Calculated properties

[ωB97X] 4H-SnS2 (P63mc, #186), Pd-on-Sn substitution, 1 in 8: calculated largest energy gap near the Fermi level = 6.010 eV, calculated energy gap between occupied and unoccupied states = 6.010 eV [observed: undoped SnS2 (4-layer polytype, P63mc): band gap 2.22 eV (optical absorption)]
[MS2] BeP2 (P41212, #92), (001) surface plane, 4.2 Å film: calculated band gap Eg = 1.78 eV
[DFT-r2SCAN] ScSbSeTe2, Br-on-Se substitution in a sheet, 1 in 4: cell parameter a = 4.060 Å, unit cell dimension b = 7.519 Å, distance between the outermost atomic planes = 7.062 Å, doped-site bond distance d_avg, averaged over the 3 nearest neighbours = 2.800 Å, relative variation of the area per atom = 0.836 %
[DFT-HSE06] Cs3PtO4 (I4/mmm): calculated band gap Eg = 0.00 eV
[DFT-PBEsol] Ti2Ta3Ge3 (P63/mcm), neutral Ti vacancy, 32-atom cell, from the pure elements: ΔEf = 2.13 eV
[DFT-r2SCAN] ordered Hg0.4Zn0.6Se (Cm, #8), neutral antisite Se on the Hg sublattice (site 2 of 2), 30-atom cell, from the pure elements: ΔEf = 1.52 eV
[vdW-DF2] hexagonal perovskite BaNiO3, (11-20) surface plane, 8.4 Å film (remark: doubtful: it includes the strain energy of another functional's geometry): specific surface energy = 1.13 J m⁻²
[PET-OMAD-S (machine-learned potential)] Mg4Pt5Al (P4/mmm, #123): second-order elastic constant C44 = 80.00 GPa, isotropic Poisson ratio (VRH) = 0.302, vL (polycrystal) = 4.261 km/s, transverse wave speed cT in a polycrystalline solid = 2.270 km/s, Debye characteristic temperature from elastic data = 305.2 K
[DFT-PBEsol] Ti3Ta4NbC4 (P3m1, #156): formation energy = -0.65 eV/atom
[DFT-r2SCAN] NdOBr (P4/nmm, #129), (100) surface plane, 4.0 Å film: specific surface energy = 0.47 J m⁻²
[v2-sregTM] Hf4AuGaN2 (P-6m2, #187), Fe-on-Ga substitution, 1 in 4 (remark: doubtful: the run may have ended in a false, metastable or unconverged electronic or spin state): N(E) within ~0.4 eV of EF = 0.486 states/eV per atom, M_tot per cell = 0.039 μ_B, max. atomic spin moment ms = 0.044 μ_B
[DFT-HSE06] LaGaGe (P3m1, #156), neutral Ge vacancy, 24-atom cell, from the pure elements (remark: doubtful: it includes the strain energy of another functional's geometry): ΔEf = 1.74 eV